Simulation summary

## tetragonal spinel ZnV₂O₄
MACE-MPA-0 (machine-learned potential) results
cell volume per atom: 11.2 Å³/atom
expt.: ZnV2O4 (Fd-3m): volume = 10.62 Å³/atom (diffraction)

## cubic Cs₂CeCl₆ (space group Fm3̄m, no. 225)
PBEsol+U results
cell volume per atom: 32.5 Å³/atom
expt.: Cs2CeCl6 (P-3m1): volume = 32.48 Å³/atom (diffraction)

## WMo3 (space group P2/m), +0.75% uniaxial strain along [001]
PBEsol results
cell volume per atom: 15.5 Å³/atom

## BaCdPt (space group P4/nmm)
PET-OMAD-S (machine-learned potential) results
cell volume per atom: 26.2 Å³/atom

## rock-salt GaTe (space group Fm3̄m, no. 225), uniaxially strained by +0.75% along [001]
vdW-DF-cx results
cell volume per atom: 25.8 Å³/atom
expt.: unstrained GaTe (C2/m): volume = 29.94 Å³/atom (diffraction)

## Ag2CdSnSTe3 (space group Cm), Cm order with 67% unlike pairs
PET-OMat-S (machine-learned potential) results
cell volume per atom: 32.2 Å³/atom

## β-Co₂P₂O₇
PET-OMat-S (machine-learned potential) results
cell volume per atom: 11.1 Å³/atom
expt.: volume = 11.36 Å³/atom (298 K, diffraction)

## Al4ZrGeS10 (space group Amm2)
PBEsol results
cell volume per atom: 20.5 Å³/atom

## monoclinic Ge₂SnSSe₅ (space group Cm, no. 8)
SCAN+rVV10 results
cell volume per atom: 23.8 Å³/atom

## Cd6S2SeTe3 (space group P3m1), +1% uniaxial strain along [0001]
Stillinger-Weber (force field) results
cell volume per atom: 29.8 Å³/atom

## cubic SrZn₅ (space group F4̄3m, no. 216)
r2SCAN results
cell volume per atom: 18.7 Å³/atom
expt.: SrZn5 (Pnma): volume = 19.59 Å³/atom (diffraction)

## tetragonal SrAu₄Sb₄ (space group I4/m, no. 87)
r2SCAN results
cell volume per atom: 27.8 Å³/atom

## tetragonal Y₂O₂Te (space group I4/mmm, no. 139), under biaxial strain of +2% in the (110) plane
vdW-DF-cx results
cell volume per atom: 19.3 Å³/atom

## monoclinic CCl₃F₃Si (space group C2/m, no. 12)
r²SCAN+D4 results
cell volume per atom: 20.8 Å³/atom
expt.: volume = 21.24 Å³/atom (diffraction)

## triclinic Co₂NiIr₂Al₅ (space group P1, no. 1), atomic ordering with Cm symmetry
PBEsol results
cell volume per atom: 12.3 Å³/atom

## rhombohedral In₄NSb₃ (space group R3m, no. 160), under 4.5 GPa
HSE06 results
cell volume per atom: 27.6 Å³/atom

## V3Ag2 (space group I4/mmm)
r2SCAN results
cell volume per atom: 14.9 Å³/atom

## triclinic C₁₂H₄At₄Se₂S₄ (space group P1̄, no. 2)
rVV10 results
remark: doubtful: the cell isn't fully relaxed
cell volume per atom: 18.5 Å³/atom

## tetragonal Ti₃Cu₄ (space group I4/mmm, no. 139), uniaxially strained by -0.8% along [001]
SevenNet-l3i5 (machine-learned potential) results
cell volume per atom: 14.0 Å³/atom
expt.: unstrained Ti3Cu4 (I4/mmm): volume = 13.86 Å³/atom (diffraction)

## Cu4Cd2HfSnS8 (space group Amm2), +0.8% uniaxial strain along [100]
r2SCAN results
cell volume per atom: 21.2 Å³/atom

## tetragonal V₄CrCo₃ (space group P4/mmm, no. 123), under biaxial strain of +2% in the (001) plane
PBEsol results
cell volume per atom: 11.9 Å³/atom

## rhombohedral Ti₃O (space group R32, no. 155)
PET-MAD-S 1.6 (machine-learned potential) results
cell volume per atom: 13.6 Å³/atom
expt.: Ti3O (P-31c): volume = 13.72 Å³/atom (diffraction)

## trigonal CuZrF₆ (space group P3̄, no. 147)
rev-vdW-DF2 results
cell volume per atom: 14.3 Å³/atom

## monoclinic MnV₅B₈ (space group C2, no. 5), under biaxial strain of -0.5% in the (100) plane
PBEsol results
cell volume per atom: 8.1 Å³/atom